* InGa2Al2As5 (I-4m2, No. 119): MGGAC average electron effective mass 0.19 mₑ
* ZnHgO2 (R-3m, No. 166): DFT-HSE06 theoretical lowest direct band-gap energy E_dir 2.475 eV
* Au3VSe4 (P-43m, No. 215), +1.5% biaxial (110) strain at constant perpendicular cell length: DFT-PBEsol (remark: without LO-TO splitting) highest phonon wavenumber at q = 0 (without LO–TO splitting) 283 cm-1
* Zr2HgI2Br2 (C2/m): DFT (LDA) (remark: doubtful: it relaxed to a cell whose proportions differ from the given one's by over 8%) formation energy per atom -1.28 eV per atom
* RbCsO (F-43m, No. 216): SevenNet-0 (machine-learned potential) (remark: without LO-TO splitting) highest phonon wavenumber at q = 0 (without LO–TO splitting) 114 cm-1
* La2B3C (Imm2): MS0 mean atomic volume 12.6 Å^3/atom
* LaCuOTe (P4/nmm, No. 129): DFT-PBEsol theoretical band gap 1.06 eV [expt.: band gap = 2.29 eV (powder, 293 K, diffuse reflectance)]
* Pb2MgSnTe4 (P4mm, No. 99), with the lattice vectors of Pb2CdSnTe4: DFT-r2SCAN average nearest-neighbor distance 3.064 Å, Mg-site bond length averaged over the 6 nearest neighbours 3.128 Å
* NbTiSi4 (C2/m, No. 12): SG4 density of electronic states g(E) within roughly 0.2 eV on either side of the Fermi level 0.508 states/eV per atom
* WPtCd (P4/nmm, No. 129): DFT-HSE06 mean atomic volume 16.8 Å^3/atom
* Ti3Mo3PtAl (R3, No. 146): r2SCAN+D3(BJ) density of electronic states g(E) within roughly 0.2 eV on either side of the Fermi level 0.862 states/eV per atom
* Zr4C3P (Pm-3m, No. 221): DFT-PBEsol mean atomic volume 14.1 Å^3/atom